| formula | space group | theory | result | experiment |
|---|---|---|---|---|
| hexagonal CW | P-6m2 | DFT-r2SCAN | isotropic shear modulus 298 GPa; isotropic Young's modulus 718 GPa; isotropic Poisson's ratio 0.206; elastic constant C11 740 GPa; elastic constant C12 243 GPa; elastic constant C13 177 GPa | shear modulus = 262 GPa (298 K), Young's modulus = 695 GPa, Poisson's ratio = 0.22 (hexagonal), C11 = 720 GPa (single crystal, ultrasonic pulse-echo), C12 = 254 GPa (single crystal, ultrasonic pulse-echo), C13 = 267 GPa (single crystal) |
| B2 NiTi | Pm-3m | DFT-r2SCAN | isotropic shear modulus 34.5 GPa; isotropic Young's modulus 97.1 GPa; isotropic Poisson's ratio 0.407; elastic constant C11 204 GPa; elastic constant C12 160 GPa; elastic constant C13 160 GPa | Young's modulus = 83 GPa (austenite), Poisson's ratio = 0.33 (austenite), C11 = 180 GPa (B2), C12 = 150 GPa (B2); NiTi (phase not stated): shear modulus = 27 GPa (parent (austenite) phase) |
| CoP3 | Im-3 | OFR2 | isotropic shear modulus 126 GPa; isotropic Young's modulus 298 GPa; isotropic Poisson's ratio 0.187; elastic constant C11 340 GPa; elastic constant C12 68.2 GPa; elastic constant C13 68.2 GPa | - |
| Ca3Ga3O14Si2Ta | P321 | DFT (LDA) | isotropic shear modulus 37.3 GPa; isotropic Young's modulus 101 GPa; isotropic Poisson's ratio 0.358; elastic constant C11 163 GPa; elastic constant C12 86.2 GPa; elastic constant C13 88.1 GPa | C11 = 156.3 GPa (impedance and pulse-echo), C12 = 74.6 GPa (296 K, at constant electric field), C13 = 85.5 GPa (impedance and pulse-echo) |
| TeZn | F-43m | r2SCAN+rVV10 | isotropic shear modulus 25.2 GPa; isotropic Young's modulus 65.1 GPa; isotropic Poisson's ratio 0.292; elastic constant C11 73.7 GPa; elastic constant C12 41.4 GPa; elastic constant C13 41.4 GPa | shear modulus = 23 GPa (polycrystal, 298 K), Young's modulus = 61.1 GPa, Poisson's ratio = 0.3 (isotropic average of measured elastic constants), C11 = 71.3 GPa (cubic), C12 = 40.78 GPa (cubic, single crystal, 298 K, constant E) |
| pyrite FeS2 | - | revPBE | isotropic shear modulus 130 GPa; isotropic Young's modulus 302 GPa; isotropic Poisson's ratio 0.158; elastic constant C11 377 GPa; elastic constant C12 31.7 GPa; elastic constant C13 31.7 GPa | shear modulus = 132.5 GPa (pyrite), Young's modulus = 299.9 GPa (pyrite), Poisson's ratio = 0.15 (pyrite), C11 = 362 GPa (pyrite, single crystal), C12 = 31 GPa (pyrite, single crystal, 298 K) |
| Be | P6_3/mmc | PBE0 | isotropic shear modulus 166 GPa; isotropic Young's modulus 345 GPa; isotropic Poisson's ratio 0.0408; elastic constant C11 317 GPa; elastic constant C12 33.7 GPa; elastic constant C13 5.9 GPa | shear modulus = 147 GPa (isotropic), Young's modulus = 290 GPa (hcp, 298 K), Poisson's ratio = 0.05 (hexagonal), C11 = 292.3 GPa (single crystal, 298 K, adiabatic), C12 = 26.8 GPa (single crystal, 300 K), C13 = 14 GPa (single crystal, 300 K) |
| Eu | Im-3m | DFT-r2SCAN | isotropic shear modulus 9.77 GPa; isotropic Young's modulus 24.1 GPa; isotropic Poisson's ratio 0.236 | Eu (bcc, Im-3m): shear modulus = 7.8 GPa (300 K), Young's modulus = 18.2 GPa (298 K), Poisson's ratio = 0.152 |
| tetragonal zircon BiO4V | I4_1/amd | LAK | isotropic shear modulus 36.3 GPa; isotropic Young's modulus 99.0 GPa; isotropic Poisson's ratio 0.363; elastic constant C11 201 GPa; elastic constant C12 43.0 GPa; elastic constant C13 88.7 GPa | - |
| rock-salt EuO | - | PBE+D3 | isotropic shear modulus 67.2 GPa; isotropic Young's modulus 166 GPa; isotropic Poisson's ratio 0.234; elastic constant C11 222 GPa; elastic constant C12 45.0 GPa; elastic constant C13 45.0 GPa | C11 = 192 GPa (78 K), C12 = 42.5 GPa (78 K) |
| alpha-Cl3CsPb | - | optB88-vdW | isotropic shear modulus 10.4 GPa; isotropic Young's modulus 27.5 GPa; isotropic Poisson's ratio 0.318; elastic constant C11 59.1 GPa; elastic constant C12 8.3 GPa; elastic constant C13 8.3 GPa | shear modulus = 5.67 GPa (cubic perovskite, 323 K, Hill average of single-crystal constants, pulse ultrasonic elastic constants), Poisson's ratio = 0.373 (cubic perovskite, 323 K, Hill average of single-crystal constants, pulse ultrasonic elastic constants) |
| orthorhombic BeN2Si | - | HSE06+D3 | isotropic shear modulus 192 GPa; isotropic Young's modulus 460 GPa; isotropic Poisson's ratio 0.194; elastic constant C11 548 GPa; elastic constant C12 138 GPa; elastic constant C13 89.2 GPa | - |
| AsCNb2 MAX phase | P6_3/mmc | DFT (LDA) | isotropic shear modulus 133 GPa; isotropic Young's modulus 336 GPa; isotropic Poisson's ratio 0.260; elastic constant C11 368 GPa; elastic constant C12 124 GPa; elastic constant C13 188 GPa | - |
| cubanite (CuFe2S3) | - | PBE0 | isotropic shear modulus 23.5 GPa; isotropic Young's modulus 62.9 GPa; isotropic Poisson's ratio 0.338; elastic constant C11 97.2 GPa; elastic constant C12 41.6 GPa; elastic constant C13 44.8 GPa | - |
| CdSb | Pbca | vdW-DF-cx | isotropic shear modulus 18.3 GPa; isotropic Young's modulus 48.5 GPa; isotropic Poisson's ratio 0.325; elastic constant C11 66.4 GPa; elastic constant C12 36.0 GPa; elastic constant C13 30.2 GPa | - |
| half-Heusler BiLaPd | - | revTPSS | isotropic shear modulus 36.3 GPa; isotropic Young's modulus 94.4 GPa; isotropic Poisson's ratio 0.299; elastic constant C11 141 GPa; elastic constant C12 46.9 GPa; elastic constant C13 46.9 GPa | Young's modulus = 83 GPa (half-Heusler, polycrystal, spark plasma sintered, PEM) |
| hübnerite (MnO4W) | - | DFT-r2SCAN | isotropic shear modulus 56.4 GPa; isotropic Young's modulus 149 GPa; isotropic Poisson's ratio 0.321; elastic constant C11 205 GPa; elastic constant C12 94.6 GPa; elastic constant C13 108 GPa | - |
| spinel ZnFe2O4 | Fd-3m | DFT-r2SCAN | isotropic shear modulus 70.7 GPa; isotropic Young's modulus 188 GPa; isotropic Poisson's ratio 0.329; elastic constant C11 249 GPa; elastic constant C12 150 GPa; elastic constant C13 150 GPa | shear modulus = 62.5 GPa (single crystal, Hill average of ultrasonic elastic constants of Watanabe et al.), C11 = 250.5 GPa (ultrasonic phase comparison), C12 = 140.8 GPa (single crystal, ultrasonic) |
| B4Tb | P4/mbm | HSEsol | isotropic shear modulus 161 GPa; isotropic Young's modulus 377 GPa; isotropic Poisson's ratio 0.175; elastic constant C11 486 GPa; elastic constant C12 80.4 GPa; elastic constant C13 34.1 GPa | - |
| tetragonal Br5CsPb2 | - | DFT-PBEsol | isotropic shear modulus 9.48 GPa; isotropic Young's modulus 23.6 GPa; isotropic Poisson's ratio 0.246; elastic constant C11 36.7 GPa; elastic constant C12 20.0 GPa; elastic constant C13 8.2 GPa | - |
| rhombohedral BiFeO3 | R3c | revTPSS | isotropic shear modulus 43.1 GPa; isotropic Young's modulus 115 GPa; isotropic Poisson's ratio 0.337; elastic constant C11 226 GPa; elastic constant C12 133 GPa; elastic constant C13 62.4 GPa | C11 = 215 GPa (by acoustic pump-probe spectroscopy, on a single crystal) |
| B4Mn | P2_1/c | MS2 | isotropic shear modulus 268 GPa; isotropic Young's modulus 610 GPa; isotropic Poisson's ratio 0.138; elastic constant C11 538 GPa; elastic constant C12 89.2 GPa; elastic constant C13 106 GPa | - |
| perovskite KMgF3 | Pm-3m | vdW-DF2 | isotropic shear modulus 45.3 GPa; isotropic Young's modulus 112 GPa; isotropic Poisson's ratio 0.237; elastic constant C11 130 GPa; elastic constant C12 41.4 GPa; elastic constant C13 41.4 GPa | shear modulus = 48.9 GPa (298 K, ultrasonic pulse superposition), Poisson's ratio = 0.233 (cubic perovskite, 293 K, Hill average of single-crystal elastic constants, ultrasonic pulse), C11 = 138.5 GPa (298 K, ultrasonic pulse superposition), C12 = 43.6 GPa |
| Cs | Im-3m | r2SCAN+rVV10 | isotropic shear modulus 0.730 GPa; isotropic Young's modulus 1.95 GPa; isotropic Poisson's ratio 0.336; elastic constant C11 2.4 GPa; elastic constant C12 1.8 GPa; elastic constant C13 1.8 GPa | shear modulus = 0.647 GPa (A2 (bcc)), Young's modulus = 1.69 GPa (bcc), Poisson's ratio = 0.295, C11 = 2.47 GPa (bcc), C12 = 2.06 GPa (cubic, single crystal, 78 K) |
| rock-salt SYb | Fm-3m | vdW-DF2 | isotropic shear modulus 43.6 GPa; isotropic Young's modulus 103 GPa; isotropic Poisson's ratio 0.181; elastic constant C11 134 GPa; elastic constant C12 13.6 GPa; elastic constant C13 13.6 GPa | - |
| Ca3Al2Si3O12 | Ia-3d | DFT-PBE | isotropic shear modulus 96.6 GPa; isotropic Young's modulus 239 GPa; isotropic Poisson's ratio 0.238; elastic constant C11 287 GPa; elastic constant C12 84.6 GPa; elastic constant C13 84.6 GPa | shear modulus = 108.9 GPa (grossular, garnet, single crystal, 298 K, 99 mol% grossular), Poisson's ratio = 0.24 (grossular, isotropic mean value for mineral), C11 = 318.9 GPa (grossular garnet, single crystal, 300 K), C12 = 92.2 GPa (grossular garnet, single crystal, 300 K) |
| monoclinic CaO5Si2 | - | DFT-PBEsol | isotropic shear modulus 71.7 GPa; isotropic Young's modulus 189 GPa; isotropic Poisson's ratio 0.315; elastic constant C11 257 GPa; elastic constant C12 88.2 GPa; elastic constant C13 90.6 GPa | - |
| Si-I | - | BEEF-vdW | isotropic shear modulus 65.2 GPa; isotropic Young's modulus 158 GPa; isotropic Poisson's ratio 0.209; elastic constant C11 157 GPa; elastic constant C12 57.1 GPa; elastic constant C13 57.1 GPa | shear modulus = 66.7 GPa (298 K, Voigt-Reuss-Hill average), Young's modulus = 160 GPa (diamond), Poisson's ratio = 0.279, C11 = 166 GPa (cubic, single crystal, 298 K), C12 = 64.4 GPa (single crystal), C13 = 63.9 GPa (single crystal, literature standard; sample axes, axes 1 and 2 not cube axes) |
| rock-salt KCl | Fm-3m | DFT-r2SCAN | isotropic shear modulus 10.5 GPa; isotropic Poisson's ratio 0.268; elastic constant C11 45.9 GPa; elastic constant C12 5.7 GPa; elastic constant C13 5.7 GPa; elastic constant C33 45.9 GPa | shear modulus = 9.4 GPa (295 K, Voigt-Reuss-Hill average of measured elastic constants), Poisson's ratio = 0.29 (rocksalt), C11 = 40.3 GPa (at room temperature, on a single crystal), C12 = 7.04 GPa (single crystal, 298 K) |
| Al2Y | Fd-3m | r2SCAN+D4 | isotropic shear modulus 70.2 GPa; isotropic Young's modulus 166 GPa; isotropic Poisson's ratio 0.183; elastic constant C11 194 GPa; elastic constant C12 34.1 GPa; elastic constant C13 34.1 GPa | C11 = 171 GPa |
| AgGeYb | P-62m | PBE+D3 | isotropic shear modulus 37.1 GPa; isotropic Young's modulus 95.9 GPa; isotropic Poisson's ratio 0.293; elastic constant C11 116 GPa; elastic constant C12 47.2 GPa; elastic constant C13 65.8 GPa | C11 = 61.8 GPa (ZrNiAl type, single crystal, 4.2 K, ultrasonic phase comparison) |
| rock-salt ClNa | - | r2SCAN+D3 | isotropic shear modulus 18.4 GPa; isotropic Young's modulus 45.7 GPa; isotropic Poisson's ratio 0.244; elastic constant C11 66.6 GPa; elastic constant C12 11.3 GPa; elastic constant C13 11.3 GPa | shear modulus = 14.7 GPa, Young's modulus = 40.1 GPa, Poisson's ratio = 0.25 (cubic, polycrystal, 293 K), C11 = 49.11 GPa (halite, single crystal, 298 K), C12 = 13 GPa (B1 rocksalt, 300 K, earlier experiment) |